Computed values

[r²SCAN] LaRhPdSi2 in I-4m2, No. 119: V/N = 17.9 Å3/atom
[r²SCAN+rVV10] In3Al2N2P3 in Imm2, No. 44: V/N = 18.8 Å3/atom
[r²SCAN] CaRhZn in Pnma: V/N = 19.0 Å3/atom
[r²SCAN+SOC] CsBiN in C2/m, No. 12: V/N = 37.7 Å3/atom
[EAM (force field)] CuAl2-type Ta2Ni: V/N = 15.4 Å3/atom [expt.: volume 15.69 Å³/atom (diffraction)]
[r²SCAN] Sc8Te5S3Se2 in P1, No. 1: V/N = 24.2 Å3/atom
[HSE06] HfMnRhGe in F-43m, No. 216: V/N = 14.4 Å3/atom
[SOGGA] Pd2Pt2SiGe in Imma, No. 74: V/N = 15.0 Å3/atom
[GGA-PBEsol] RbNbI6 in R-3, No. 148: V/N = 38.8 Å3/atom
[r²SCAN] Ir3SeSTe4 in Cm, No. 8: V/N = 22.1 Å3/atom
[PET-OMat-S (machine-learned potential)] ZrNi2Ge3 in I4/mmm, No. 139: V/N = 15.7 Å3/atom
[SevenNet-l3i5 (machine-learned potential)] SrTe in P63/mmc: V/N = 38.8 Å3/atom
[HSE06] Ca6SeTeS4 in C2, No. 5: V/N = 25.2 Å3/atom
[r²SCAN] SnGePb6 in P-42m, No. 111: V/N = 38.6 Å3/atom
[r²SCAN] Mn4Ir3PtSn4 in P-43m, No. 215 (remark: not the ground state): V/N = 19.5 Å3/atom
[r²SCAN] CsRbTlSb in Imm2, No. 44: V/N = 43.9 Å3/atom